Calculated properties

We ran SevenNet-l3i5 (machine-learned potential) on monoclinic MgSn4Se5 [C2/m] and found that its volume is 26.7 Å³ per atom. When orthorhombic WMo2Ru5 [Fmm2] is calculated with BEEF-vdW, the density of states within about 0.2 eV of the Fermi level is 0.826 states/eV per atom. We ran rVV10 on C4O6 [P21/c] (at 8 GPa) (remark: without LO-TO splitting) and found that its highest zone-center phonon is 1854 cm⁻¹. As measured, unstrained SrTiO3 (cubic perovskite) has a smallest direct gap of 3.75 eV (Γ-Γ). We ran GGA-PBEsol on monoclinic strontium titanate (SrTiO3) [P21/m] (+1.5% uniaxial strain along [001]) and found that its computed smallest direct gap is 4.082 eV. We ran GGA-PBEsol on monoclinic BaPtAlIn [Cm] and found that its volume is 26.0 Å³ per atom. In the lab, Ba2In2O5 (Ima2) shows an optical gap of 2.94 eV (at an unstated temperature, by diffuse reflectance spectroscopy, on a polycrystal). We ran HSE on orthorhombic barium indate and found that its computed band gap is 2.20 eV. We ran LDA on orthorhombic Cd2Hg2ZnSe5 [Imm2] and found that its volume is 25.9 Å³ per atom. We ran GGA-PBEsol on trigonal SnGeC4 [P3m1] and found that its volume is 10.8 Å³ per atom. In the lab, GaSe (P63mc) shows a band gap of 2.3 eV (film, 3 layers, 77 K, scanning tunnelling spectroscopy). We ran GW (G0W0@PBEsol) on δ-gallium selenide [P63mc] (+2% uniaxial strain along [11-20], other dimensions held) and found that its computed band gap is 1.65 eV. We ran HSE on monoclinic InGa3Al2P6 [Cm] and found that its formation energy is -0.54 eV per atom. We ran r²SCAN on trigonal KCdSbCl6 [P312] (-3% biaxial strain in the (0001) plane, other dimensions held) and found that its computed band gap is 3.68 eV. We ran LDA on tetragonal CaC4S4 [I41/amd] (remark: doubtful) and found that its electron effective mass is 0.92 electron masses.